Calculated properties

Compound	Space group	System	Theory	Volume [Å³/atom]	experiment
cinnabar-type HgTe	-	-2% biaxial strain in the (11-20) plane	optB88-vdW	31	unstrained HgTe (F-43m): volume 33.70 Å³/atom (diffraction)
Li2PbGeTeS2Se	Cm	-	DFT-HSE06	24	-
CuPtAl2	Cmmm	-	vdW-DF-cx	14	-
IrRh3	Pmmm	-	DFT-r2SCAN	14	-